BiSbTe3, two-dimensional crystal, biaxial in-plane strain ε = +4.5% / SevenNet-0 (machine-learned potential) (remark: without LO-TO splitting) / highest Γ-point phonon frequency 145 cm^-1
4H diamond (carbon) / DFT-PBEsol (remark: without LO-TO splitting) / highest Γ-point phonon frequency 1317 cm^-1 [expt.: C (diamond, Fd-3m): highest zone-centre phonon = 1332 cm⁻¹ (single crystal, T2g, Raman)]
ZrNb4N5 [Immm] / PET-MAD-S 1.6 (machine-learned potential) (remark: without LO-TO splitting) / highest Γ-point phonon frequency 564 cm^-1
tetragonal GeBiSbSe4 [No. 119] / DFT (LDA) (remark: without LO-TO splitting) / highest Γ-point phonon frequency 136 cm^-1
CsCl-type PdLi [Pm-3m] / DFT-r2SCAN (remark: without LO-TO splitting) / highest Γ-point phonon frequency 383 cm^-1
cubic MgSc2S4 (magnesium scandium sulfide) [No. 227], relaxed from Fd-3m / DFT-PBEsol (remark: without LO-TO splitting) / highest Γ-point phonon frequency 363 cm^-1
monoclinic AlGaSc3N5 [No. 8] / DFT-r2SCAN (remark: without LO-TO splitting) / highest Γ-point phonon frequency 720 cm^-1
tetragonal InBa2AsO6 [No. 123] / PET-OMat-S (machine-learned potential) (remark: without LO-TO splitting) / highest Γ-point phonon frequency 691 cm^-1
trigonal Cd2PbS2Se [No. 156] / DFT (LDA) (remark: without LO-TO splitting) / highest Γ-point phonon frequency 276 cm^-1
monoclinic Si5GeP8 [No. 9] / PET-MAD-S 1.6 (machine-learned potential) (remark: without LO-TO splitting) / highest Γ-point phonon frequency 526 cm^-1
NbMoAs4 [Cm] / PET-MAD-S 1.6 (machine-learned potential) (remark: without LO-TO splitting) / highest Γ-point phonon frequency 279 cm^-1
1T-NiTe2 [P-3m1], -1.5% biaxial strain in the (10-10) plane / DFT (LDA) (remark: without LO-TO splitting) / highest Γ-point phonon frequency 231 cm^-1
tetragonal TiSnBa2O6 [No. 123], biaxial ε_∥ = +1.5%, (001) plane / PET-OMat-S (machine-learned potential) (remark: without LO-TO splitting) / highest Γ-point phonon frequency 660 cm^-1
trigonal AlGaNP [No. 156], biaxial ε_∥ = -2%, (0001) plane / DFT (LDA) (remark: without LO-TO splitting) / highest Γ-point phonon frequency 560 cm^-1
trigonal GaInP2 [No. 156], biaxial ε_∥ = +3%, (0001) plane / PET-OMat-S+D3(BJ) (machine-learned potential) (remark: without LO-TO splitting) / highest Γ-point phonon frequency 353 cm^-1 [expt.: unstrained GaInP2 (alloy, F-43m): highest zone-centre phonon = 372 cm⁻¹ (infrared transmission)]
dhcp aluminium [No. 194], ε_biax = +3% in the (0001) plane, all other strains zero / PET-OMat-S (machine-learned potential) (remark: without LO-TO splitting) / highest Γ-point phonon frequency 290 cm^-1
orthorhombic Ni7PdCoFe3 [No. 25] / PET-OMat-S (machine-learned potential) (remark: without LO-TO splitting) / highest Γ-point phonon frequency 274 cm^-1
LiAuS2 [Pnnm] / DFT (LDA) (remark: without LO-TO splitting) / highest Γ-point phonon frequency 334 cm^-1
orthorhombic Al3PAs2 [No. 44] / DFT-PBE (remark: without LO-TO splitting) / highest Γ-point phonon frequency 409 cm^-1
tetragonal Ga3AsSb2 [No. 119], -2.4% [001] uniaxial strain / DFT-PBEsol (remark: doubtful: differences from other cells or methods may come from unequal k-meshes, smearings or other settings; without LO-TO splitting) / highest Γ-point phonon frequency 239 cm^-1
AlB2-type hafnium diboride [No. 191], +3% [0001] uniaxial strain / DFT-r2SCAN (remark: without LO-TO splitting) / highest Γ-point phonon frequency 835 cm^-1
Co2ZrSi2 [I4/mmm], -2.25% uniaxial strain along [110] / DFT-r2SCAN (remark: without LO-TO splitting) / highest Γ-point phonon frequency 515 cm^-1
tetragonal Ga2CuMn [No. 123] / PET-OMat-S (machine-learned potential) (remark: without LO-TO splitting) / highest Γ-point phonon frequency 236 cm^-1
B1 columbium carbide / DFT-r2SCAN (remark: without LO-TO splitting) / highest Γ-point phonon frequency 501 cm^-1 [expt.: zone-centre TO phonon = 17 THz (zone-centre optical mode, TO and LO not distinguished)]
fluorite-type nickel disilicide, biaxial ε_∥ = -2%, (111) plane / DFT-PBE (remark: without LO-TO splitting) / highest Γ-point phonon frequency 336 cm^-1
SiWO4 [Cmmm] / DFT-PBEsol (remark: without LO-TO splitting) / highest Γ-point phonon frequency 887 cm^-1
orthorhombic MoWSe4 [No. 51] / PBE+D3(BJ) (remark: without LO-TO splitting) / highest Γ-point phonon frequency 338 cm^-1
trigonal Al2GaYN4 [No. 156], lattice fixed to that of InGaAl2N4 / DFT-PBE (remark: without LO-TO splitting) / highest Γ-point phonon frequency 819 cm^-1
tetragonal Al2Ru [No. 139], -1% [100] uniaxial strain / DFT-PBEsol (remark: without LO-TO splitting) / highest Γ-point phonon frequency 451 cm^-1
beta-stannous telluride, biaxial ε_∥ = -2%, (110) plane / DFT-PBEsol (remark: without LO-TO splitting) / highest Γ-point phonon frequency 59 cm^-1 [expt.: unstrained SnTe (rock salt, Fm-3m): zone-centre TO phonon = 3.2 meV (4 K)]
orthorhombic SnHfO4 [No. 65] / DFT-PBE (remark: without LO-TO splitting) / highest Γ-point phonon frequency 738 cm^-1
InGaO3 [R3c], +0.8% biaxial strain in the (0001) plane / DFT-PBEsol (remark: without LO-TO splitting) / highest Γ-point phonon frequency 621 cm^-1